DFT (PBEsol) run on α-manganese monoarsenide finished: volume = 14.7 Å³ per atom [experimental value: MnAs (Pnma): volume = 16.73 Å³/atom (diffraction)]
BLYP run on spinel mercury thioindate finished: energy of formation = -0.39 eV per atom
r2SCAN+D3 run on orthorhombic Ni₃V₂O₈ (nickel orthovanadate) (space group Cmce) finished: isotropic shear modulus = 72.5 GPa, isotropic Young's modulus = 188 GPa, isotropic Poisson's ratio = 0.294, elastic constant C11 = 242 GPa, elastic constant C12 = 104 GPa, elastic constant C13 = 101 GPa
DFT-LDA run on Sc2Co (space group I4/mcm) finished: net moment = 0.00 μB per atom
MS2 run on mullite-type BiMn₂O₅ finished: elastic constant C33 = 293 GPa, elastic constant C44 = 83.9 GPa, elastic constant C66 = 71.5 GPa
AM05 run on B11 TiAu (space group P4/nmm) finished: lattice constant a = 3.303 Å, lattice constant c = 6.007 Å [experimental value: a = 3.33 Å (TiCu type (B11), room-temperature phase)]
optB88-vdW run on Tl6SeI4 (space group P4/mnc) finished: energy of formation = -0.61 eV per atom [experimental value: formation enthalpy = -609.7 kJ/mol (298 K, EMF)]
DFT-LDA run on diopside (calcium magnesium disilicate) (space group C2/c) finished: volume = 10.6 Å³ per atom [experimental value: volume = 10.98 Å³/atom (diffraction)]
PBE+D3 run on B1 rubidium fluoride finished: isotropic shear modulus = 14.0 GPa, isotropic Young's modulus = 35.8 GPa, isotropic Poisson's ratio = 0.282, elastic constant C11 = 57.7 GPa, elastic constant C12 = 12.2 GPa, elastic constant C13 = 12.2 GPa [experimental value: shear modulus = 12.7 GPa (single crystal, Voigt-Reuss-Hill average of single-crystal constants), Young's modulus = 33.35 GPa (NaCl structure, polycrystal, 298 K, Voigt-Reuss-Hill average of single-crystal constants, from single-crystal elastic constants), Poisson's ratio = 0.299 (NaCl structure, polycrystal, 298 K, Voigt-Reuss-Hill average of single-crystal constants, from single-crystal elastic constants), C11 = 55.25 GPa (NaCl structure, single crystal, 298 K, adiabatic, ultrasonic), C12 = 12.5 GPa (rock salt, single crystal)]
HSE06 hybrid DFT run on B2 zirconium cobalt finished: volume = 17.0 Å³ per atom [experimental value: volume = 16.09 Å³/atom (diffraction)]
DFT (PBEsol) run on orthorhombic perovskite NaOsO₃ finished: bulk modulus = 161 GPa [experimental value: bulk modulus = 152 GPa (orthorhombic perovskite, synchrotron XRD compression to 41 GPa)]
vdW-DF3-opt2 run on titanium aluminium carbide 312 MAX phase finished: elastic constant C33 = 301 GPa, elastic constant C44 = 123 GPa, elastic constant C66 = 143 GPa
B3LYP run on monoclinic Ba₆BiB₃S₁₂ (space group P2₁/c) (remark: it relaxed far from the starting structure) finished: energy of formation = -1.63 eV per atom
revTPSS run on β-strontium carbodiimide finished: energy of formation = -0.85 eV per atom [experimental value: SrCN2 (phase not stated): formation enthalpy = -72.5 kcal/mol (298 K)]
SCAN run on rocksalt calcium monoselenide (space group Fm3̄m) finished: energy of formation = -2.28 eV per atom [experimental value: formation enthalpy = -368.2 kJ/mol (B1, 298.15 K)]
B3LYP run on cubic KNbO₃ (potassium metaniobate) (space group Pm3̄m) finished: lattice constant a = 4.014 Å [experimental value: a = 4.01 Å (perovskite)]
r2SCAN meta-GGA run on defect chalcopyrite HgIn₂Te₄ (space group I4̄) finished: theoretical least direct gap = 0.97 eV [experimental value: band gap = 0.86 eV (defect chalcopyrite, 298 K, structure assignment uncertain)]
PBE0 run on berthierite (FeSb₂S₄) (space group Pnma) finished: energy of formation = -0.42 eV per atom [experimental value: formation enthalpy = -256.2 kJ/mol (298.15 K, critical compilation of equilibrium and calorimetric data)]
HSE06 hybrid DFT run on NaH (space group Fm-3m) finished: lattice constant a = 4.804 Å [experimental value: a = 4.89 Å (rock salt)]
TASK run on tetragonal FeGa₃ (iron trigallide) (space group P4₂/mnm), geometry optimized with r2SCAN finished: theoretical band gap = 0.72 eV
G0W0@r2SCAN run on tetragonal thallium monoselenide, geometry from r2SCAN plus rVV10 nonlocal correlation finished: theoretical band gap = 0.74 eV [experimental value: band gap = 0.74 eV (298 K)]
optB86b-vdW run on CaIrO3 (space group Cmcm) finished: elastic constant C33 = 344 GPa, elastic constant C44 = 65.8 GPa, elastic constant C66 = 75.6 GPa
DFT (PBEsol) run on cubic ThO₂ (thorium oxide) (space group Fm3̄m) finished: volume = 14.3 Å³ per atom [experimental value: volume = 14.63 Å³/atom (diffraction)]
r2SCAN+D4 run on Li2ZrF6 (space group P-31m) (remark: without LO-TO splitting) finished: top optical phonon = 581 cm⁻¹
vdW-DF2 run on h-terbium indate finished: energy of formation = -2.82 eV per atom
SCAN run on Sr2SnS3F2 (space group Pnma) finished: energy of formation = -2.41 eV per atom
r2SCAN0 run on sillenite-type Bi₁₂TiO₂₀ finished: theoretical band gap = 4.63 eV [experimental value: band gap = 3.1 eV (sillenite, single crystal)]
revTPSS run on monoclinic BaIn₂O₄ (space group P2₁/c) finished: energy of formation = -1.95 eV per atom
optB86b-vdW run on zircon-type dysprosium orthovanadate finished: isotropic shear modulus = 51.4 GPa, isotropic Young's modulus = 137 GPa, isotropic Poisson's ratio = 0.336, elastic constant C11 = 257 GPa, elastic constant C12 = 50.4 GPa, elastic constant C13 = 86.4 GPa [experimental value: C11 = 242 GPa (tetragonal I4_1/amd, 298 K, Brillouin scattering), C12 = 50 GPa]
HSE06 hybrid DFT run on spinel MnCr2S4 (space group Fd-3m) finished: volume = 18.7 Å³ per atom [experimental value: volume = 18.45 Å³/atom (diffraction)]
rVV10 run on zincblende boron monophosphide finished: bulk modulus = 159 GPa [experimental value: bulk modulus = 173 GPa]
HSE06 hybrid DFT run on copper(II) aluminate spinel finished: theoretical least direct gap = 2.86 eV